Formula	Symmetry	System	Method	Remark	Theoretical band gap [eV]	observed
PbBi2Te4	C2/m	-	rev-vdW-DF2	-	0.44	PbBi2Te4 (phase not stated): band gap 0.2 eV (approximate)
BaCaPb	P4/nmm	(101) facet, film thickness 4.4 Å	HSE	-	0.40	-
Ca2Na3O6Ta	Fddd	(001) facet, film thickness 4.9 Å	HSE	-	3.25	-
Ag2BaMg2Sr	Fmm2	-	vdW-DF3-opt2	-	0.00	-
Nb2O8TaW	Imm2	-	r2SCAN+D3(BJ)	-	0.00	-
Y3CuZn2	P4/mmm	(101) surface, 13.2 Å film	HSE	-	0.00	-
SSe2Sr3	Immm	(010) facet, film thickness 6.1 Å	HSE	-	3.48	-
B-type yttrium oxide	-	(001) facet, film thickness 22.5 Å	HISS	-	2.36	bulk Y2O3 (bixbyite, Ia-3): band gap 5.5 eV
VPd2Zn	P4/mmm	-	HSE03	-	0.00	-
Rb2LiIrH6	P-3m1	(11-20) surface, 5.9 Å film	GGA-PBEsol	-	2.46	-
Bi3O4Se2Y	Amm2	-	HSE	-	2.16	-
ZnWO4	P21/c	(001) surface, 10.3 Å film	HISS	-	4.39	-
Cd4HgSeTe4	Imm2	-	HSE	-	1.00	-
uranium nitride chloride (UNCl)	P4/nmm	-	MS1	doubtful	0.00	-
Sc3Zr	P4/mmm	(110) surface, 9.0 Å film	vdW-DF2	-	0.00	-
Cu5PdY6	Cmmm	(010) facet, film thickness 14.6 Å	GGA-PBEsol	-	0.00	-
AsGa2InSb2	Cm	(010) facet, film thickness 4.3 Å	GAM	-	1.17	-
Br2S2Zr	C2/m	-	HISS	-	2.78	-
AuNSr2	R-3m	(11-20) facet, film thickness 7.6 Å	HSE	-	0.91	-
Mo2N6TiZr3	C2/m	-	HSE03	-	0.00	-
AlNiYb	P-62m	-	r2SCAN+rVV10	-	0.00	-
Au3Pd4Sn	I4/mmm	(100) facet, film thickness 10.4 Å	HSE	-	0.00	-
AgGaSc	Immm	(100) facet, film thickness 8.9 Å	HISS	-	0.00	-
Se6TaZr2	C2/m	sheet, 2L	r²SCAN	-	0.00	-